Mg2RuPt9 (P4/mmm, #123) / r2SCAN / average Mg Bader charge 1.66 e / average Ru Bader charge 0.61 e / average Pt Bader charge -0.44 e
Rb2Zn3Se4 (Ibam, #72) / r²SCAN+rVV10 / conduction-band density-of-states effective mass 0.22 m_e / 300 K effective density of conduction-band states N_C 2.5e+18 per cm³ / energy separation to the next conduction band 0.83 eV / effective mass (holes) 1.7 m_e / hole DOS effective mass 4.6 m_e / effective density of states in the valence band at 300 K 2.5e+20 per cm³
NiPS3 (C2/m) / HSE06 / calculated band gap E_g 2.94 eV; vs measured: optical gap 1.8 eV (roughly, the onset of absorption above weak d–d peaks, between 10 and 400 K, by spectroscopic ellipsometry, on a single crystal)
BaFeN3 (C2/m, #12) / r2SCAN / nearest-neighbour N–N distance 1.17 Å / distance between the nearest iron and nitrogen atoms 1.75 Å / distance between the nearest barium and nitrogen atoms 2.75 Å
ZnMnAs2O7 (P21/c, #14) / r²SCAN+U / electric field gradient V_zz at Zn -2.05 ×10²¹ V/m² / electric field gradient asymmetry η at the zinc nucleus 0.82 / modulus of the zinc nuclear quadrupole coupling e²Qq/h 6.06 MHz / highest NQR transition frequency for Zn 1.65 MHz / electric field gradient V_zz at Mn 5.45 ×10²¹ V/m² / electric field gradient asymmetry η at the manganese nucleus 0.14
Pd4Cu3As2 (P-3m1, #164) / r2SCAN / ΔH_f -0.17 eV atom⁻¹
Y2Cu6Ga (P-3m1) / r2SCAN / ΔH_f -0.25 eV atom⁻¹
Tl3Er2SbS6 (C2/m) / r²SCAN+rVV10 / ⟨V_Bader⟩(Tl) 29.1 Å3 / ⟨V_Bader⟩(Er) 14.9 Å3 / ⟨V_Bader⟩(Sb) 19.8 Å3 / ⟨V_Bader⟩(S) 27.8 Å3
BaMg2IrIn (P4/mmm, #123), Mössbauer hyperfine parameters of 193Ir / r2SCAN / chemical isomer shift of Ir relative to iridium metal 0.27 mm/s
Ir2AuIn4 (R-3m, #166) / r2SCAN / distance between the nearest iridium and indium atoms 2.72 Å / distance between the nearest iridium and gold atoms 2.75 Å
La6P2SeS3 (C2/m, #12) / r²SCAN+rVV10 / ⟨V_Bader⟩(La) 22.6 Å3 / ⟨V_Bader⟩(P) 31.6 Å3 / ⟨V_Bader⟩(Se) 32.0 Å3 / ⟨V_Bader⟩(S) 29.1 Å3
ScAuGe (P-6m2) / r2SCAN / distance between the nearest gold and germanium atoms 2.56 Å / distance between the nearest scandium and germanium atoms 2.85 Å / distance between the nearest scandium and gold atoms 2.87 Å
Ca2CoWO6 (P21/c, #14) / r²SCAN+U / largest local spin moment inside an integration sphere 2.62 μB / energy of the lowest competing magnetic order relative to the lowest altermagnetic order -6.8 meV per magnetic atom
YIrC2 (Amm2, #38) / r2SCAN / ⟨V_Bader⟩(Y) 13.5 Å3 / ⟨V_Bader⟩(Ir) 19.6 Å3 / ⟨V_Bader⟩(C) 10.6 Å3
BaCu2Sn2 (I4/mmm) / r2SCAN / modulus of the copper nuclear quadrupole coupling e²Qq/h 3.79 MHz / highest NQR transition frequency for Cu 1.90 MHz / electric field gradient V_zz at Sn 13.4 ×10²¹ V/m² / electric field gradient asymmetry η at the tin nucleus 0.00
BaMoO3 (C2221, #20) / r²SCAN+U / average Ba Bader charge 1.62 e / average Mo Bader charge 2.25 e / average O Bader charge -1.29 e